First-principles data

compound & space group & system & method & estimated Ce³⁺ Stokes shift [eV] & estimated spectral width of each of the two luminescence bands of trivalent cerium at room temperature [meV] \\
\hline
orthorhombic Al1 La3 O6 & Cmc2$_{1}$ & - & an estimate of Ce³⁺'s light (r²SCAN+U ΔSCF and a learned potential's force constants) & 0.53 & 301 \\
Y$_{2}$Si$_{3}$O$_{3}$N$_{4}$ melilite & - & - & an estimate of Ce³⁺'s light (r²SCAN+U ΔSCF and a learned potential's force constants) & 0.23 & 208 \\
Y2ZnS4 & Pnma & - & an estimate of Ce³⁺'s light (PBEsol ΔSCF and a learned potential's force constants) & 0.29 & 209 \\
rhombohedral BaSiF$_{6}$ (barium silicofluoride) & R$\bar{3}$m & - & an estimate of Ce³⁺'s light (r²SCAN+U ΔSCF and a learned potential's force constants) & 0.45 & 259 \\
SrY2O4 & Pnma & - & an estimate of Ce³⁺'s light (r²SCAN+U ΔSCF and a learned potential's force constants) & 0.34 & 247 \\
rhombohedral F4 La2 S1 & R$\bar{3}$m & - & an estimate of Ce³⁺'s light (r²SCAN+U ΔSCF and a learned potential's force constants) & 0.51 & 276 \\
BaGa2B2O7 & Cmcm & - & an estimate of Ce³⁺'s light (PBEsol ΔSCF and a learned potential's force constants) & 0.12 & 143 \\
GSO (gadolinium orthosilicate) & - & - & an estimate of Ce³⁺'s light (r²SCAN+U ΔSCF and a learned potential's force constants) & 0.17 & 167 \\
aluminate sodalite Sr$_{4}$Al$_{6}$O$_{12}$Se & - & - & an estimate of Ce³⁺'s light (r²SCAN+U ΔSCF and a learned potential's force constants) & 0.14 & 146 \\
tetragonal Ca$_{3}$Al$_{2}$O$_{6}$ (C3A) & I4/mmm & site: Ca1 & an estimate of Ce³⁺'s light (r²SCAN+U ΔSCF and a learned potential's force constants) & 0.25 & 221 \\
monoclinic Ba1 O8 P2 Si1 & C2/m & - & an estimate of Ce³⁺'s light (PBEsol ΔSCF and a learned potential's force constants) & 0.07 & 107 \\
orthorhombic Ca$_{5}$Al$_{6}$O$_{14}$ (C5A3) & Cmc2$_{1}$ & - & an estimate of Ce³⁺'s light (r²SCAN+U ΔSCF and a learned potential's force constants) & 0.42 & 261 \\